At the r2SCAN+U+rVV10 level, calcite-type MnCO3 shows a maximum atomic magnetic moment μ_max of 4.29 Bohr magnetons, a saturation magnetization of 0.00 T and an energy advantage of parallel spin alignment over the best alternative arrangement of -12 meV per magnetic atom. As measured, it has an ordered moment of 5 μB (calcite, for Mn).
At the r2SCAN+U level, Ca4Fe6O13 in I-43m shows a ρ of 3.13 g/cm3 and an energy above the convex hull of competing phases of 96 meV per atom.
According to DFT-r2SCAN, tetragonal RbNa2Au2 in I4/mmm has a formation energy per atom of -0.29 eV atom⁻¹.
According to DD-RSH-CAM, monoclinic MgF2·4H2O in C2/m has a calculated E_gap of 11.96 eV.
According to DFT-r2SCAN, rhombohedral TlBe2(BO3)F2 in R32 has an atomic volume of 12.4 Å^3/atom. Experiment gives it a volume of 12.60 Å³/atom (293 K, diffraction).
At the DFT-PBE level, t-HfO2 shows an atomic volume of 11.4 Å^3/atom. As measured, HfO2 (P21/c) has a volume of 11.53 Å³/atom (diffraction).
According to the Wannier-Mott model (on r2SCAN's masses and permittivity), orthorhombic BeSiN2 in Pna21 has an excitonic binding energy E_B from the Mott–Wannier model of 0.310 eV and an a_exc (Wannier-Mott) of 5.4 angstrom.
According to DFT-r2SCAN, LiAgCr2O4 in P-3m1 has an E_AFM − E_FM at the same geometry of -49.5 meV per magnetic atom, a change in the magnetic energy difference (antiparallel minus parallel) per 1% volume increase of 4.80 meV per magnetic atom, a relative volume difference between parallel and antiparallel spin alignments (parallel minus antiparallel) of 1.20 %, a ratio of local moment magnitudes in the ferromagnetic state to those in the antiferromagnetic state of 1.02, a fraction of the energy advantage of antiparallel over parallel spins lost on a 1% increase in volume of 9.7 % and an E(FM) − E(AFM) with both orders on one fixed structure of 50 meV per magnetic atom.
At the DFT-PBE level, MnNiIr in Imm2 shows a maximum atomic magnetic moment μ_max of 2.43 Bohr magnetons, a saturation magnetization of 0.00 T, a Fermi-level spin polarization magnitude of 0.0 % and an energy advantage of parallel spin alignment over the best alternative arrangement of -165 meV per magnetic atom.
According to DFT-r2SCAN, rhombohedral RbVF6 in R-3 (spin-unpolarized) has a formation energy per atom of -3.06 eV atom⁻¹.
At the DFT-HSE06 level, SrZrSiO5 in C2/c shows a calculated E_gap of 6.13 eV.
According to r2SCAN+D4, at 300 K with vibrations, orthorhombic LuO(OH) in Pmn21 has a mean atomic volume at room temperature (r²SCAN, lattice vibrations included) of 10.84 Å^3/atom.
At the G0W0@r2SCAN level, orthorhombic TiGe2O6 in Pnnm shows a calculated direct–fundamental quasiparticle gap difference (G₀W₀, electron–hole interaction neglected) of 0.00 eV.
According to DFT-HSE06, double perovskite Ba2YSbO6 in Fm-3m has an atomic volume of 14.9 Å^3/atom.
At the DFT-r2SCAN level, monoclinic Na2Cu2TeO6 in C2/m shows a ρ of 4.88 g/cm3 and an atomization energy per atom of 3.94 eV atom⁻¹.
According to r2SCAN+U, Ca2NiWO6 in P21/c has a net spin moment of 0.00 μ_B/atom.